Calculated properties

PBEsol+DMFT gives monoclinic Ti₄Ag₂Al₉Fe (No. 8) (far pair) a largest long-lived d-shell local moment in the paramagnetic state of 2.015 μ_B and a largest instantaneous d-shell moment m_inst of 2.406 μ_B.

DFT (PBEsol) gives sulfur on the nitrogen site (SN) (site 3 of 3) in hexagonal Nb₂Mo₃N₅ (No. 187) (1 in 20) a substitution energy of 1.26 eV.

HISS gives the (110) surface of Rb2RhCo2S4 (Fmmm) (4.9 Å film) a total magnetic moment per atom of 0.56 μ_B/atom.

DFT (r2SCAN) predicts that tetragonal SrAuCuGe₂(1 0 0) surface (No. 119) (10.9 Å film) has an electron work function of 3.93 eV.

DFT (r2SCAN) predicts that a neutral copper-site vacancy (VCu) in orthorhombic La₂Au₃Cu (No. 25) (24-atom cell) has a density of electronic states g(E) within roughly 0.4 eV on either side of the Fermi level of 0.684 states/eV per atom.

hybrid DFT (HSE06) gives tetragonal ZrTaC₂(1 0 0) surface (No. 129) (4.8 Å film) an electron work function of 3.63 eV.

When CdI2 (P3m1) is measured, the volume is 35.47 Å³/atom (diffraction). rev-vdW-DF2 gives 2H-CdI2 (P-3m1) an average volume per atom of 36.1 A^3/atom.

hybrid DFT (HSE06) gives enargite-type Cu₃PS₄ a calculated largest energy gap near the Fermi level of 2.468 eV and a calculated E_LUMO − E_HOMO of 2.468 eV.

DFT (PBEsol) gives cubic Mn₄Rh₈Al₃Si (No. 221) a calculated density of 9.084 g/cm^3, a mean nearest-neighbour (NN) spacing of 2.559 Å, an a-axis length of 5.949 Å, a mean separation ⟨d⟩ between aluminum and its 8 closest neighbors of 2.588 Å and a mean separation ⟨d⟩ between silicon and its 8 closest neighbors of 2.541 Å.

r2SCAN+rVV10 gives 1T-NbS₂ a density of electronic states g(E) within roughly 0.4 eV on either side of the Fermi level of 0.513 states/eV per atom.

DFT (r2SCAN) gives a neutral antimony-site vacancy (VSb) (site 1 of 7) in monoclinic ordered In₀.₁₂₅Ga₀.₈₇₅P₀.₁₂₅Sb₀.₈₇₅ (No. 8) (32-atom cell, from the pure elements) an E_f of 2.65 eV.

DFT (r2SCAN) gives tetragonal Sc₅Pd₄Al (No. 123) a density of electronic states g(E) within roughly 0.2 eV on either side of the Fermi level of 0.577 states/eV per atom.

DFT (LDA) predicts that Hf substituting for Mo (site 2 of 2) in WMo4Rh5 (P4/mmm) (25% Hf) has a density of electronic states g(E) within roughly 0.4 eV on either side of the Fermi level of 0.713 states/eV per atom.

Experiment gives SnSe (orthorhombic (GeS-type, Pnma)) an ionisation energy of 4.92 eV ((100) face, XPS secondary cut-off). DFT (r2SCAN) predicts that tetragonal SnSe(1 1 0) surface (No. 139) (9.1 Å film) has a VBM depth below vacuum of 4.48 eV.

DFT (r2SCAN) predicts that indium on the magnesium site (InMg) (4-fold site) in tetragonal Mg₃BN₃ (No. 123) (1 in 24) has an a-axis length of 3.114 Å, a unit-cell parameter c of 7.777 Å, an average bond length at the dopant site (4 nearest neighbors) of 2.216 Å and a volume change per atom of 1.041 %.

hybrid DFT (HSE06) predicts that a neutral zirconium-site vacancy (VZr) in hexagonal Zr₂PtPdGa₂ (No. 187) (36-atom cell) has a density of electronic states g(E) within roughly 0.4 eV on either side of the Fermi level of 0.525 states/eV per atom.

DFT (LDA) gives a sheet of Sb2STe2 (Pm) (2 layers) (remark: doubtful) a VBM depth below vacuum of 5.41 eV.

MACE-MPA-0 (machine-learned potential) predicts that La2PtPdP2 (Amm2) has an average volume per atom of 21.3 A^3/atom.

DFT (r2SCAN) predicts that fluorine on the oxygen site (FO) in cubic K₂Pb₂O₃ (No. 199) (1 in 12) has a substitution energy of -0.68 eV.

hybrid DFT (HSE06) gives monoclinic CdGePAs(0 1 0) surface (No. 9) (8.2 Å film) a VBM depth below vacuum of 5.57 eV.

DFT (PBEsol) predicts that orthorhombic Mg₈PdAu₂(0 0 1) surface (No. 71) (18.7 Å film) has a surface energy σ of 1.01 J m-2.

DFT (PBEsol) predicts that Cu11Al (P-62m) has an average volume per atom of 11.5 A^3/atom.

DFT (r2SCAN) gives rhombohedral Cd₄Al₁₅GeAs₁₆S₄ (No. 160) (remark: doubtful: the moment doesn't fit the electron count, so bands are partly filled on this k-mesh) a calculated largest energy gap near the Fermi level of 0.951 eV and a calculated E_LUMO − E_HOMO of 0.000 eV.

DFT (r2SCAN) predicts that a neutral niobium-site vacancy (VNb) in trigonal HfNbMo₂N₄ (No. 156) (32-atom cell) has a mean outward displacement of first-shell atoms from the defect site of 0.061 Å and a max. displacement of host atoms of 0.101 Å.